DFT results

[rev-vdW-DF2] HfSSe (space group #156), ε_biax = +1.5% in the (0001) plane: total energy per atom referenced to zero strain = 4.888 meV/atom, average of the two in-plane principal stresses (tension taken as positive) = 2.160 GPa
[PET-OMat-S (machine-learned potential)] Pt3Hg3In2 (space group Pm): wavenumber of the lowest-lying optical phonon at the Brillouin zone centre (negative if imaginary) = 27.67 cm⁻¹
[PBE] CoNi3Si8 (space group #221) (remark: doubtful): electronic density of states near the Fermi level (within about 0.4 eV) = 0.188 states/eV per atom
[PET-MAD-S 1.6 (machine-learned potential)] CsW2C6 (space group #227): wavenumber of the lowest-lying optical phonon at the Brillouin zone centre (negative if imaginary) = -321.8 cm⁻¹
[HSE06@PBE] ZrCl4 (space group #13), under +0.75% shear between [010] and [001]: calculated energy band gap = 5.17 eV
[PBEsol] YP (space group #225): unit-cell edge length a = 5.603 Å, mass density = 4.527 g/cm3, average nearest-neighbor distance = 2.801 Å [expt.: a = 5.661 Å (NaCl type), density = 4.388 g/cm³ (X-ray)]
[AM05] Au3Sb (space group #25): heat of formation = 0.06 eV atom⁻¹
[optB88-vdW] alpha-Al2O3 (space group #167): volume = 8.7 Å³ per atom [expt.: volume = 8.47 Å³/atom (diffraction)]
[PBE+D3(BJ)] ZrMoS4 (space group #187): volume = 19.3 Å³ per atom
[PBE+D3(BJ)] YTaBr2Cl6 (space group #1), -0.5% uniaxial deformation along [001]: unit-cell edge length a = 6.341 Å, cell length b = 6.362 Å, cell parameter along the c axis = 7.497 Å, mass density = 3.645 g/cm3, average nearest-neighbor distance = 2.420 Å, shortest Br–neighbor distance in the first coordination shell = 2.530 Å
[r2SCAN] LiCo2Sn (space group #225) (remark: without LO-TO splitting): ω_max(Γ) = 432 cm⁻¹
[r2SCAN] HfCo2 (space group #227): wavenumber of the lowest-lying optical phonon at the Brillouin zone centre (negative if imaginary) = 118.3 cm⁻¹